{"formula": "Ga5AlP6", "sg": "R3, #146", "xc": "PBE0@PBE", "calculated minimum direct band gap [eV]": 2.801}
{"formula": "ScGaO3", "sg": "Cm, #8", "xc": "PBE", "calculated minimum direct band gap [eV]": 2.784}
{"formula": "hexagonal GaP", "case": "-1.5% (0001) biaxial strain", "xc": "HSE06@PBE", "calculated minimum direct band gap [eV]": 2.309, "expt.": "GaP (P63mc): band gap 2.19 eV (nanostructure, film, 10 K, photoluminescence excitation)"}
{"formula": "Zn4S3Te", "sg": "Cm, #8", "case": "-1% (001) biaxial strain", "xc": "PBE", "calculated minimum direct band gap [eV]": 0.698}
{"formula": "Ge2As2STe4", "sg": "Cm", "case": "on the lattice of Ge2Sb2STe4", "xc": "LDA", "remark": "doubtful: the gap is so narrow that the bands may be crossed or inverted", "calculated minimum direct band gap [eV]": 0.309}
{"formula": "GeSi2O6", "sg": "C2", "case": "+3.6% biaxial strain in the (010) plane, other dimensions held", "xc": "PBE", "calculated minimum direct band gap [eV]": 4.360}
{"formula": "CaCl2", "case": "isolated sheet, +3% in-plane uniaxial strain perpendicular to the shortest lattice vector, other dimensions fixed", "xc": "r2SCAN+D3(BJ)", "calculated minimum direct band gap [eV]": 6.660}
{"formula": "In2AlGaN4", "sg": "P3m1, #156", "case": "+0.8% uniaxial strain parallel to [11-20]", "xc": "PBE0@PBE", "calculated minimum direct band gap [eV]": 2.336}
{"formula": "Cd5BeS3Se3", "sg": "P3m1, #156", "xc": "PBEsol", "calculated minimum direct band gap [eV]": 0.588}
{"formula": "MgZnO2", "sg": "R-3m", "case": "-0.8% biaxial strain in the (0001) plane", "xc": "PBE0@PBE", "calculated minimum direct band gap [eV]": 5.317, "expt.": "MgZnO2 (alloy, P63mc): band gap 4.5 eV (film)"}
{"formula": "K2ClBr", "sg": "R-3m, #166", "case": "+3% uniaxial strain parallel to [11-20]", "xc": "PBEsol+D3(BJ)", "calculated minimum direct band gap [eV]": 4.311}
{"formula": "Pb5SnSe6", "sg": "P2/m, #10", "case": "+0.8% (010) biaxial strain", "xc": "PBE", "remark": "doubtful: the gap is so narrow that the bands may be crossed or inverted", "calculated minimum direct band gap [eV]": 0.171}
{"formula": "Cs3La3Si2Br4", "sg": "Cc", "case": "on the lattice of Cs3La3Si2I4", "xc": "HSE06@PBE", "calculated minimum direct band gap [eV]": 1.128}
{"formula": "MgCdCl4", "case": "isolated sheet, in the MgZnCl4 lattice", "xc": "PBE", "calculated minimum direct band gap [eV]": 4.467}
{"formula": "Pb3HfSn2O9", "sg": "Cmmm, #65", "xc": "PBE", "calculated minimum direct band gap [eV]": 2.356}
{"formula": "In3BN4", "sg": "P3m1, #156", "xc": "r2SCAN", "calculated minimum direct band gap [eV]": 0.440}